Calculated properties

Q: What does GGA-PBEsol give for monoclinic Cu2CaSnSe3S [Cm, No. 8] (remark: without LO-TO splitting)?
A: The maximum zone-center phonon frequency (no LO-TO splitting) is 324 1/cm.

Task: estimate the MACE-MPA-0 (machine-learned potential) result for orthorhombic tungsten diphosphide (WP2) [Cmc2_1, No. 36] (biaxially strained by +2% in the (100) plane, cell otherwise fixed) (remark: without LO-TO splitting).
Answer: maximum zone-center phonon frequency (no LO-TO splitting) 406 1/cm
In the lab, unstrained WP2 (Cmc21) shows a highest zone-centre phonon of 550 cm⁻¹ (single crystal, Raman scattering).

Q: What does LC-ωPBE+SOC give for tetragonal HfTiN2S [I4mm, No. 107] (ε_biax = +1% in the (001) plane) (remark: without LO-TO splitting)?
A: The maximum zone-center phonon frequency (no LO-TO splitting) is 695 1/cm.

Q: What does HSE give for hexagonal YPd2Al [P6_3/mmc, No. 194] (at a pressure of 3 GPa) (remark: without LO-TO splitting)?
A: The maximum zone-center phonon frequency (no LO-TO splitting) is 293 1/cm.